Computed values

triclinic Ta15HfO35 in No. 1, wavelength: 633, thickness: 10 by r2SCAN, for the best-conducting or the mean polarisation -> energy of the lowest plasmon for the best-conducting or the mean polarisation 2.15 eV
hexagonal HgK6Te4 in No. 186 by r2SCAN+rVV10 -> formation energy -1.09 eV per atom
BaTeO3 in R3m by r2SCAN -> electronic permittivity 4.47, lowest optical vibration at Γ 9 cm⁻¹, highest vibration at Γ, with the longitudinal shift 702 cm⁻¹, mean frequency of the polar vibrations 84 cm⁻¹
YGa2 in P6/mmm by r2SCAN -> volume 20.8 Å³ per atom [observed: volume 21.10 Å³/atom (diffraction)]
Hg3SbF6 in P-3m1 by r2SCAN+rVV10 -> least plasma energy over polarisations 0.18 eV, share of sunlight that a flat surface absorbs 61 %, plasmonic quality −ε1/ε2 at 633 nm 0.00, reflectance at 633 nm 31 %
Y2Mg2Ru in I4/mmm by r2SCAN+rVV10 -> net magnetic moment 0.00 μB per atom
tetragonal Cu2BaS2 by PBE, averaged at 300 K -> mean hole mass 1.744 mₑ
Zn2SiO4 phase II by r2SCAN -> density 4.67 g/cm³, energy above competing phases 15 meV/atom, cohesive energy 4.96 eV/atom [observed: Zn2SiO4 (willemite, R-3): density 4 g/cm³ (specific gravity of mineral)]
orthorhombic ScOI in No. 59 by r2SCAN -> volume 23.9 Å³ per atom
NaCaP in Amm2 by r2SCAN -> static permittivity behind the polarons 17.5
monoclinic TaTiScO6 in No. 12 by r2SCAN -> density 6.00 g/cm³, energy above competing phases 32 meV/atom, cohesive energy 7.14 eV/atom
trigonal SnP in No. 147 by r2SCAN -> net magnetic moment 0.00 μB per atom